CsBeVO4 (F-43m) | G0W0 from r2SCAN | computed minimum direct gap minus fundamental gap from G0W0, excluding exciton binding: 0.15 eV
cesium triborate (CsB3O5) (P41212) | DD-r2SCANH with spin-orbit coupling | computed band-gap energy: 8.65 eV; vs expt.: CsB3O5 (P212121): optical gap 7.42 eV (absorption edge)
CaRu2P2 (I4/mmm) | r2SCAN | mass density: 6.25 g/cm3 | decomposition energy (negative if stable): -160 meV/atom | cohesive energy of the solid: 5.32 eV/atom | DOS at EF: 0.25 per eV per atom
CuZnP (F-43m) | HSE06 | enthalpy of formation: -0.19 eV/atom
Ba3Hg4Te (R-3m) | r2SCAN | magnetic moment per atom: 0.00 μ_B/atom
Sc2O (I41/amd) | r2SCAN | plasma energy ħω_p (r2SCAN): 2.59 eV | electrical resistivity of a square nanowire 8 nm wide at room temperature (r2SCAN): 56.1 μΩ·cm | phonon-limited resistivity at 77 K from the Ziman formula (r2SCAN): 4.88 μΩ·cm | r2SCAN phonon-limited TCR at room temperature: 0.41 % per K | Drude mean free time of electrons at room temperature from the r2SCAN functional: 13.8 fs | r2SCAN electrical resistivity anisotropy ratio (max/min): 1.58
yttrium oxybromide (YOBr) (P4/nmm) | r2SCAN+rVV10 (remark: without LO-TO splitting) | highest optical phonon frequency at Γ: 546 1/cm
Bi2Te3 (R3m) | HSE06 with spin-orbit coupling | HSE06 spin splitting at the conduction band minimum: 396 meV | HSE06+SOC band gap: 0.33 eV | valence-band-edge spin splitting calculated with HSE06: 177 meV | HSE06 conduction-band-edge Rashba constant: 0.03 eV Å | HSE06+SOC band gap indirectness (E_dir − Eg): 0.00 eV | valley splitting energy at the top of the valence band with the HSE06 hybrid functional: 0.000 meV; vs expt.: Bi2Te3 (rhombohedral tetradymite, R-3m): band gap 0.17 eV
Cu3Au-type LiAu3 | r2SCAN | volume: 16.3 Å³ per atom; vs expt.: volume 15.68 Å³/atom (diffraction)
Pd6SnPo2 (I4mm) | r2SCAN | volume: 19.7 Å³ per atom
Na2AlO2 (R-3m) | PBEsol | magnetic moment per atom: 0.00 μ_B/atom
SrAuAl (I41md) | r2SCAN | volume: 26.2 Å³ per atom